potassium silver arsenide (K3Ag3As2) [R-3m, No. 166] / HSEsol / cell volume per atom: 27 Å³/atom; vs experiment: volume 27.64 Å³/atom (diffraction)
In2Cr6Se5S7 [Imm2, No. 44] / DFT-r2SCAN / mass per unit volume: 4.47 g/cm³ / cohesive energy: 3.85 eV/atom
zirconium aluminum silicide (Zr2AlSi) [Amm2, No. 38] / DFT-r2SCAN / cell volume per atom: 19 Å³/atom
Sc-Pd-Al compound ScPdAl [Pnma, No. 62] / DFT-r2SCAN / incompressibility: 116 GPa
C6O6N3I3 [C2/c, No. 15] / r²SCAN+D4 / formation energy from the elements: 0.1 eV/atom
Fe2Co2Ge [R-3m] / DFT-r2SCAN / cell volume per atom: 12 Å³/atom
tungsten phosphide (WP) [P-6m2, No. 187] / DFT-PBE / formation energy from the elements: -0.4 eV/atom
Pa-U-Ti compound PaUTi [P-6m2, No. 187] / DFT-r2SCAN / net spin moment: 0.0 μB per atom
elpasolite K2LiAlF6 / PBE0 / calculated VBM–CBM gap: 10.8 eV
lithium barium bromide (LiBaBr3) [Pnma, No. 62] / HSEsol / cell volume per atom: 28 Å³/atom
lithium thallium copper oxide (Li2TlCuO3) [P3m1, No. 156] / DFT-r2SCAN / cell volume per atom: 12 Å³/atom
Y-Ni-Pt compound YNiPt [P6_3/mmc, No. 194] / DFT-r2SCAN / incompressibility: 124 GPa
Cs2CdZn3Bi4 [Ibam] / r²SCAN+rVV10 / formation energy from the elements: -0.2 eV/atom
rubidium rhenium oxide (RbReO4) [I4_1/amd, No. 141] / DFT-r2SCAN / formation energy from the elements: -2.0 eV/atom; vs experiment: RbReO4 (I41/a): formation enthalpy -1102.9 kJ/mol, or -1.9051 eV/atom (298 K)
titanium cobalt silicide (Ti3Co2Si3) [Cmcm, No. 63] / DFT-PBE / cell volume per atom: 14 Å³/atom
Mg-Mn-Ga-Sn compound MgMn6Ga2Sn4 [Amm2, No. 38] / DFT-r2SCAN / site magnetic moment (max.): 3.54 Bohr magnetons / saturation magnetization: 0.00 T / absolute value of the spin polarization at E_F: 0.0 % / ferromagnetic stabilization energy relative to the lowest competing magnetic order: -54.8 meV per magnetic atom
Hg2SiTe4 [I-4, No. 82] / DFT-r2SCAN / net spin moment: 0.0 μB per atom
sodium telluride (Na2Te) [P6_3/mmc, No. 194] / DFT-r2SCAN / calculated VBM–CBM gap: 1.7 eV
diamond cubic Si [Fd-3m] / r²SCAN+rVV10 / cell volume per atom: 20 Å³/atom; vs experiment: volume 20.02 Å³/atom (298 K, diffraction)
Th2ONTe2 [Immm, No. 71] / optB86b-vdW / cell volume per atom: 23 Å³/atom
manganese iron cobalt silicide (Mn4FeCo7Si4) [Pmm2, No. 25] / DFT-r2SCAN / formation energy from the elements: -0.4 eV/atom
titanium vanadium cobalt germanide (TiVCo4Ge2) [P4/mmm, No. 123] / DFT-r2SCAN / cell volume per atom: 12 Å³/atom
KCO2F [I4_1cd, No. 110] / DFT-r2SCAN / mass per unit volume: 2.22 g/cm³ / E_hull (compound itself excluded from the hull): 63 meV/atom / cohesive energy: 4.93 eV/atom
rock-salt InTe / DFT-r2SCAN / mass per unit volume: 6.66 g/cm³ / density of states at the Fermi level: 0.49 per eV per atom; vs experiment: InTe (I4/mcm): density 6.29 g/cm³ (298 K)